compound & symmetry & case & method & remark & result & experiment \\
\hline
Ba₃Zn₂O₅ & Pbca, #61 & - & DFT (r2SCAN) & - & atomic volume 17.0 Å³/atom & - \\
Au₂RuO₅ & Pnnm, #58 & - & DFT (r2SCAN) & - & atomic volume 13.6 Å³/atom & - \\
Ta₃Be₁₆C₁₀ & P4/mmm, #123 & - & DFT (r2SCAN) & - & magnetic moment 0.00 Bohr magnetons per atom & - \\
Be₃SiB₂ & I4̄2d, #122 & - & hybrid DFT (HSE06) & - & theoretical smallest direct band-gap energy Eg,dir 0.48 eV & - \\
BiCoGeO₅ & P1̄, #2 & - & r2SCAN+U+rVV10 & - & atomic volume 13.2 Å³/atom & - \\
ordered Sn₀.₅Ge₀.₅ & F4̄3m, #216 & - & DFT (r2SCAN) & - & atomic volume 28.8 Å³/atom & - \\
K₃Ag₅F₁₆ & P422, #89 & - & an optimally tuned hybrid with spin-orbit coupling & - & theoretical energy band gap 3.00 eV & - \\
VRhGe & Pnma & (100) surface & DFT (r2SCAN) & - & surface formation energy 1.92 J/m^2 & - \\
CoGeMoSe₆ & P1, #1 & - & r2SCAN+rVV10 & - & theoretical density 5.72 g cm⁻³; energy relative to the most stable decomposition products 58 meV/atom; E_coh 3.89 eV per atom; Fermi-level density of states 0.23 per eV per atom & - \\
RhAs (rhodium monoarsenide) & Pnma, #62 & - & a learned potential, on a structure that the potential relaxed and DFT didn't & - & MLIP-relaxed volume (no DFT relaxation) 15.28 Å³/atom; MLIP formation energy (MLIP-relaxed structure, no DFT relaxation) -0.538 eV per atom; MLP-predicted formation energy with respect to competing phases for a structure relaxed by the MLP only, without DFT 3 meV/atom & volume 15.09 Å³/atom (diffraction) \\
BaV3O8 & P21/m & - & hybrid DFT (HSE06) & - & theoretical energy band gap 3.18 eV & - \\
SnIr₂O₆ & R3̄m, #166 & - & r2SCAN+rVV10 & - & theoretical energy band gap 0.00 eV & - \\
Ti2ReO6 & P21/c & - & DFT (r2SCAN) & - & atomic volume 10.6 Å³/atom & - \\
Ga₂O₃ (gallia) & I23, #197 & ISPIN = 1 & DFT (r2SCAN) & - & theoretical density 5.23 g cm⁻³; E_coh 4.72 eV per atom & Ga2O3 (C2/m): cohesive energy 4.94 eV per atom (heats of formation); Ga2O3 (α (corundum type), R-3c): density 6.4762 g/cm³ (297 K, X-ray density) \\
MnFeVO5 & Pnma & - & r2SCAN+U & - & theoretical density 3.82 g cm⁻³; energy relative to the most stable decomposition products 53 meV/atom & - \\
La₄Mo₆O₁₉ & I23, #197 & j: 0.1, double counting: following, bands: r2scan, kelvin: 600 & r2SCAN+DMFT at 600 K with J = 0.1 eV, paramagnetic & - & theoretical paramagnetic-phase band gap from dynamical mean-field theory 0.0 eV; m*/m_band (DMFT) 1.35; γ_DMFT per f.u. 104.2 mJ/(mol K²); largest screened local moment along one axis from paramagnetic DMFT 0.28 μ_B; largest instantaneous local magnetic moment along one axis from DMFT 1.51 μ_B & - \\
Ag3Mn(NO3)F6 & P1 & - & DFT (r2SCAN) & the magnetic order is undecided & largest atomic magnetic moment 2.46 μ_B; magnetisation μ0M 0.19 T; FM stabilisation energy against the most favourable competing order -1 meV per magnetic atom & - \\
NaFeMoO₅ & P3m1, #156 & - & r2SCAN+U & - & atomic volume 13.7 Å³/atom & - \\
IrMoO6 & Pn-3 & - & r2SCAN+U & - & largest atomic magnetic moment 0.55 μ_B; magnetisation μ0M 0.00 T; Fermi-level spin polarization magnitude 0.00 %; FM stabilisation energy against the most favourable competing order -65 meV per magnetic atom & - \\
FeGa & P3̄m1, #164 & - & the learned potential PET-OMATPES, at its own relaxed structure and not DFT's & - & MLIP-relaxed volume 13.86 Å³/atom; ML-potential energy of formation for structures optimised with the same potential -0.048 eV per atom; ML-potential decomposition energy (negative if stable, all structures relaxed with the same potential) 72 meV/atom & FeGa (R-3m): volume 13.33 Å³/atom (diffraction) \\
CrSi₃ & Pmma, #51 & - & DFT (r2SCAN) & - & theoretical density 4.02 g cm⁻³; energy relative to the most stable decomposition products 96 meV/atom; E_coh 4.48 eV per atom; Fermi-level density of states 0.15 per eV per atom & - \\
Bi₂SbSe₅ & P3̄m1, #164 & - & r2SCAN+rVV10 & - & theoretical density 6.96 g cm⁻³; energy relative to the most stable decomposition products 109 meV/atom; E_coh 2.93 eV per atom; Fermi-level density of states 0.28 per eV per atom & - \\
LaF₂ (lanthanum(II) fluoride) & I4/mmm, #139 & ISPIN = 1 & DFT (r2SCAN) & - & enthalpy of formation -3.77 eV per atom & - \\
Nd₄Cu₅O₁₁ & C2/m, #12 & - & r2SCAN+U & - & atomic volume 13.2 Å³/atom & - \\
MnRhGa (011̄2) surface & P3m1, #156 & - & DFT (r2SCAN) & - & surface formation energy 1.51 J/m^2 & - \\
GaMo₃O₆ & R3̄m, #166 & - & DFT (r2SCAN) & - & magnetic moment 0.00 Bohr magnetons per atom & - \\
BaVAg6 & C2/m & - & DFT (r2SCAN) & - & theoretical density 8.21 g cm⁻³; energy relative to the most stable decomposition products 50 meV/atom; E_coh 3.06 eV per atom; Fermi-level density of states 0.47 per eV per atom & - \\
Cu3MgSi4O12 & P-1 & - & r2SCAN+U & - & enthalpy of formation -2.41 eV per atom & - \\
CaCu5-type LaCo₅ & P6/mmm, #191 & double counting: fixed, kelvin: 600 & PBEsol+DMFT at 600 K with a fixed double counting & - & smaller of the magnetic-ion shares of the valence and conduction band edge states in DMFT, taken as 0 when no gap exists or a wide band sets it 0.00 %; average long-lived magnetic moment of the Co atoms from DMFT 0.80 μ_B & - \\
VSb₂O₆ & P3̄1m, #162 & - & r2SCAN+U & - & theoretical density 6.06 g cm⁻³; energy relative to the most stable decomposition products 152 meV/atom & - \\
NiFeAl₂S₅ & P222₁, #17 & - & r2SCAN+rVV10 & - & atomic volume 16.7 Å³/atom & - \\
Nb₄Si₃ & I4/mcm, #140 & - & DFT (r2SCAN) & - & theoretical density 6.21 g cm⁻³; energy relative to the most stable decomposition products 321 meV/atom; E_coh 6.06 eV per atom; Fermi-level density of states 0.49 per eV per atom & - \\